C6H7N5O4S (P-1): theory against experiment

### Volume
| source | value | notes |
|---|---|---|
| r²SCAN+rVV10 | 9.77 Å³/atom | calculated |
| lab | 10.37 Å³/atom | 298 K, diffraction |